Computed values

Mg17Ga12 (space group I-43m)
functional: r²SCAN
field gradient Vzz (Ga): 2.02 ×10²¹ V/m²
field gradient's asymmetry (Ga): 0.51
quadrupole coupling size (Ga): 8.33 MHz
highest NQR line (Ga): 4.34 MHz

Ba6MgPd (space group Amm2)
functional: r²SCAN
field gradient Vzz (Mg): 1.63 ×10²¹ V/m²
field gradient's asymmetry (Mg): 0.55
quadrupole coupling size (Mg): 7.83 MHz
highest NQR line (Mg): 2.23 MHz
field gradient Vzz (Pd): 8.46 ×10²¹ V/m²
field gradient's asymmetry (Pd): 0.17

ScNi5Ge2 (space group Immm)
functional: r²SCAN
field gradient Vzz (Sc): 2.03 ×10²¹ V/m²
field gradient's asymmetry (Sc): 0.85
quadrupole coupling size (Sc): 10.8 MHz
highest NQR line (Sc): 2.13 MHz
field gradient Vzz (Ge): 6.76 ×10²¹ V/m²
field gradient's asymmetry (Ge): 0.18

F10FrY3 (space group Fm-3m)
functional: r²SCAN
field gradient Vzz (Fr): 0.00 ×10²¹ V/m²
field gradient Vzz (Y): 1.53 ×10²¹ V/m²
field gradient's asymmetry (Y): 0.00

HfK2O4Zn (space group I-4)
functional: r²SCAN
field gradient Vzz (Zn): 4.12 ×10²¹ V/m²
field gradient's asymmetry (Zn): 0.00
quadrupole coupling size (Zn): 12.1 MHz
highest NQR line (Zn): 3.64 MHz
field gradient Vzz (Hf): 10.9 ×10²¹ V/m²
field gradient's asymmetry (Hf): 0.00

AlCu8 (space group I4/mmm)
functional: r²SCAN
field gradient Vzz (Al): 0.21 ×10²¹ V/m²
field gradient's asymmetry (Al): 0.00
quadrupole coupling size (Al): 0.748 MHz
highest NQR line (Al): 0.224 MHz

NiPd2Zn9 (space group P-1)
functional: r²SCAN
field gradient Vzz (Ni): -3.02 ×10²¹ V/m²
field gradient's asymmetry (Ni): 0.23
quadrupole coupling size (Ni): 11.8 MHz
highest NQR line (Ni): 5.96 MHz
field gradient Vzz (Pd): -3.88 ×10²¹ V/m²
field gradient's asymmetry (Pd): 0.56

Mn3Se6Ti (space group R3)
functional: r²SCAN
field gradient Vzz (Ti): 0.90 ×10²¹ V/m²
field gradient's asymmetry (Ti): 0.00
quadrupole coupling size (Ti): 5.36 MHz
highest NQR line (Ti): 1.15 MHz

AgLaPdY (space group Amm2)
functional: r²SCAN
field gradient Vzz (Pd): -10.8 ×10²¹ V/m²
field gradient's asymmetry (Pd): 0.87
quadrupole coupling size (Pd): 173 MHz
highest NQR line (Pd): 46.8 MHz
field gradient Vzz (Ag): 7.06 ×10²¹ V/m²
field gradient's asymmetry (Ag): 0.38

trigonal Te
functional: r2SCAN+rVV10
field gradient Vzz (Te): -60.0 ×10²¹ V/m²
field gradient's asymmetry (Te): 0.34
observed: field gradient asymmetry 0.64 (for Te, at 4.2 K, by Mössbauer spectroscopy, on a single crystal)

C24H16FeN10Se2 (space group P-1)
functional: r2SCAN+rVV10
field gradient Vzz (Fe): -2.88 ×10²¹ V/m²
field gradient's asymmetry (Fe): 0.48
field gradient Vzz (Se): 57.0 ×10²¹ V/m²
field gradient's asymmetry (Se): 0.04

Nd2Co2SiC (space group Immm)
functional: r²SCAN
field gradient Vzz (C): -2.78 ×10²¹ V/m²
field gradient's asymmetry (C): 0.25

MgCoSnO4 (space group Imma)
functional: r2SCAN+U
field gradient Vzz (Mg): 0.31 ×10²¹ V/m²
field gradient's asymmetry (Mg): 0.41
quadrupole coupling size (Mg): 1.50 MHz
highest NQR line (Mg): 0.438 MHz
field gradient Vzz (Co): -10.5 ×10²¹ V/m²
field gradient's asymmetry (Co): 0.77

CeF8Li2Lu (space group I-4)
functional: r2SCAN+U
field gradient Vzz (Lu): -3.34 ×10²¹ V/m²
field gradient's asymmetry (Lu): 0.00
quadrupole coupling size (Lu): 282 MHz
highest NQR line (Lu): 60.5 MHz

La3Rh2Si3 (space group Cmcm)
functional: r²SCAN
field gradient Vzz (Rh): 4.51 ×10²¹ V/m²
field gradient's asymmetry (Rh): 0.38

GaV (space group P21/m)
functional: r²SCAN
field gradient Vzz (V): 2.77 ×10²¹ V/m²
field gradient's asymmetry (V): 0.49
quadrupole coupling size (V): 3.48 MHz
highest NQR line (V): 0.728 MHz
field gradient Vzz (Ga): -4.18 ×10²¹ V/m²
field gradient's asymmetry (Ga): 0.94

Y4Pd2Zn5 (space group P2/m)
functional: r²SCAN
field gradient Vzz (Pd): 13.0 ×10²¹ V/m²
field gradient's asymmetry (Pd): 0.54
quadrupole coupling size (Pd): 207 MHz
highest NQR line (Pd): 59.0 MHz

La2Pd2Zn15 (space group R-3m)
functional: r²SCAN
field gradient Vzz (La): -2.12 ×10²¹ V/m²
field gradient's asymmetry (La): 0.00
quadrupole coupling size (La): 10.6 MHz
highest NQR line (La): 2.26 MHz
field gradient Vzz (Pd): 3.13 ×10²¹ V/m²
field gradient's asymmetry (Pd): 0.00

IrPtZnAl (space group P4mm)
functional: r²SCAN
field gradient Vzz (Zn): 0.74 ×10²¹ V/m²
field gradient's asymmetry (Zn): 0.00
quadrupole coupling size (Zn): 2.19 MHz
highest NQR line (Zn): 0.658 MHz
field gradient Vzz (Al): 0.22 ×10²¹ V/m²
field gradient's asymmetry (Al): 0.00

CaFeRhAs2 (space group I-4m2)
functional: r²SCAN
field gradient Vzz (Ca): -1.12 ×10²¹ V/m²
field gradient's asymmetry (Ca): 0.12
quadrupole coupling size (Ca): 1.11 MHz
highest NQR line (Ca): 0.237 MHz
field gradient Vzz (Fe): 3.36 ×10²¹ V/m²
field gradient's asymmetry (Fe): 0.06

CuGaO2 (space group I-42d)
functional: r²SCAN
field gradient Vzz (Cu): 1.52 ×10²¹ V/m²
field gradient's asymmetry (Cu): 0.00
quadrupole coupling size (Cu): 8.07 MHz
highest NQR line (Cu): 4.03 MHz
field gradient Vzz (Ga): -1.33 ×10²¹ V/m²
field gradient's asymmetry (Ga): 0.00

NbNi2SeTe (space group Pnma)
functional: r2SCAN+rVV10
field gradient Vzz (Nb): -3.10 ×10²¹ V/m²
field gradient's asymmetry (Nb): 0.17
quadrupole coupling size (Nb): 24.0 MHz
highest NQR line (Nb): 3.99 MHz
field gradient Vzz (Te): -11.2 ×10²¹ V/m²
field gradient's asymmetry (Te): 0.15

Cr4Cu3MgO12 (space group Im-3)
functional: r2SCAN+U
field gradient Vzz (Cu): -10.8 ×10²¹ V/m²
field gradient's asymmetry (Cu): 0.26
quadrupole coupling size (Cu): 57.6 MHz
highest NQR line (Cu): 29.1 MHz
field gradient Vzz (Mg): 0.00 ×10²¹ V/m²
field gradient Vzz (Cr): 0.00 ×10²¹ V/m²

Au3Ba6Zn (space group P21/m)
functional: r²SCAN
field gradient Vzz (Zn): -1.31 ×10²¹ V/m²
field gradient's asymmetry (Zn): 0.49
quadrupole coupling size (Zn): 3.85 MHz
highest NQR line (Zn): 1.11 MHz